Computed values

According to HSE06, InAl₂AsP₂ in P3m1 has a theoretical band gap of 2.04 eV. According to HSE06, TiRuAl2 in Fm-3m (on the lattice of TiAgAl2) has a density of states within about 0.2 eV of the Fermi level of 0.846 states/eV per atom, a spin polarisation near the Fermi level of 79.00 % and a largest spin moment on one atom of 0.444 μB. According to optB86b-vdW, NiCuTe in F-43m (-3% biaxial strain in the (001) plane, other dimensions held) has a density of states within about 0.2 eV of the Fermi level of 0.479 states/eV per atom, a mean Fermi velocity of 6.315 10⁵ m/s, an energy relative to the unstrained cell of 23.58 meV/atom and a mean in-plane stress, positive in tension of -8.078 GPa. According to PBEsol, Ca2SSe in R-3m (+1.5% biaxial strain in the (0001) plane, other dimensions held) has a theoretical band gap of 2.02 eV. According to HSE06+D3, gallium(I) chloride in C2/m (+2.4% shear strain between [100] and [010]) has a theoretical band gap of 1.32 eV. According to r2SCAN, K5AuI3Br in Cm has a mean distance from I to its 6 nearest neighbours of 3.509 Å and a mean distance from Br to its 6 nearest neighbours of 3.367 Å. At the r2SCAN level, ordered Sn₀.₂₅Si₀.₇₅ in Imm2 (+0.8% uniaxial strain along [001]) shows an energy relative to the unstrained cell of 0.639 meV/atom and a uniaxial stress, positive in tension of 1.096 GPa. At the r²SCAN+rVV10 level, SnSi₄O₉ in C2 shows a formation energy of -2.73 eV/atom. According to HSE06, InGa₅B₂P₈ in R3m has a volume of 18.8 Å³/atom. At the PBE0-1/3 level, BaZnO2 in Cmcm (at 15 GPa) shows a theoretical smallest direct gap of 5.778 eV. According to PBEsol, Zr₄AgCu in Cmmm has a longitudinal speed of sound in a polycrystal of 4.793 km/s, a transverse speed of sound in a polycrystal of 2.388 km/s and an elastic Debye temperature of 295.3 K. According to PET-OMAD-S (machine-learned potential), W₂MoAl in P4₂/mmc has a lowest optical phonon at the zone centre (negative if imaginary) of 118.3 cm⁻¹. According to r2SCAN, MgPd₂Cu in P4/mmm has a volume of 14.3 Å³/atom. According to PBEsol, tungsten(IV) oxide in Fm-3m (at 5 GPa) has a density of states within about 0.2 eV of the Fermi level of 1.382 states/eV per atom, a mean Fermi velocity of 2.140 10⁵ m/s, a shear modulus (Hill average) of 39.40 GPa, a Young's modulus (Hill average) of 113.9 GPa, an elastic constant C11 of 365.2 GPa and an elastic constant C12 of 342.7 GPa. According to PBEsol+D3(BJ), Ba₂ZnH₆ in P-3m1 has a theoretical band gap of 1.34 eV. At the HSE06 level, Ni₃Ag₃O₄ in R-3m (remark: doubtful: the cell isn't fully relaxed) shows a magnetic moment of 0.50 μB/atom. According to PBEsol, Ag₃Au₂Sn in C2 has a formation energy of -0.08 eV/atom. According to MACE-MPA-0+D3(BJ) (machine-learned potential), Na3TeO3F3 in R3 (remark: without LO-TO splitting) has a highest zone-center phonon of 748 cm-1. At the PET-OMat-S (machine-learned potential) level, CuAgIn in Cc (remark: doubtful: the cell and its end members may not have kept one structure) shows an energy of mixing from Ag2In and Cu2In in the C2/c structure of 11.48 meV/atom. According to PET-MAD-S 1.6+D3(BJ) (machine-learned potential), Se in P21 (remark: doubtful) has a volume of 28.5 Å³/atom. In experiments on Se (P21/c), the volume is 28.47 Å³/atom (173 K, diffraction). According to HSE06, K₂MnI₅Br in I4mm has a theoretical band gap of 0.00 eV. According to r2SCAN, NiCu₂Al₃ in Cmmm has a resistivity at 300 K of 6.0 μΩ cm. According to SevenNet-l3i5+D3(BJ) (machine-learned potential), In₄GaP₂Sb₃ in R3m (+1% biaxial strain in the (0001) plane) (remark: without LO-TO splitting) has a highest zone-center phonon of 355 cm-1. At the rVV10 level, CdAt₂ in R-3m (at 1.5 GPa) shows a lowest optical phonon at the zone centre (negative if imaginary) of 39.74 cm⁻¹. At the PET-OMat-S (machine-learned potential) level, Cu₆BSn₂ in Fm-3m shows a formation energy of 0.17 eV/atom. At the PBEsol level, KAlS2 in P-4m2 (remark: doubtful: the cell is unstable against strain in DFT) shows an elastic constant C11 of 83.01 GPa, an elastic constant C12 of 5.95 GPa, an elastic constant C13 of 27.99 GPa, an elastic constant C33 of 92.03 GPa and an elastic constant C44 of -22.85 GPa. At the PET-MAD-S 1.6 (machine-learned potential) level, ZnCdSn3O8 in Cm (+0.5% uniaxial strain along [010]) shows an energy relative to the unstrained cell of 0.217 meV/atom and a uniaxial stress, positive in tension of 1.112 GPa. At the LDA level, GeSi10C in P3m1 (-2% biaxial strain in the (0001) plane) shows a volume of 17.6 Å³/atom. At the PBEsol level, Cs₃NbSe₃Te in R3m shows an electron effective mass of 1.12 m_e. At the HSE06 level, KAg2AlF6 in Fm-3m shows a volume of 15.3 Å³/atom. At the PBEsol level, Ba2SbBr in R-3m shows an elastic constant C13 of 16.81 GPa, an elastic constant C33 of 24.65 GPa, an elastic constant C44 of 16.92 GPa, a Poisson's ratio (Hill average) of 0.261, a longitudinal speed of sound in a polycrystal of 2.872 km/s and a transverse speed of sound in a polycrystal of 1.635 km/s. According to MACE-MPA-0 (machine-learned potential), Rb₄GaI₅ in I4 has a lowest optical phonon at the zone centre (negative if imaginary) of 17.95 cm⁻¹.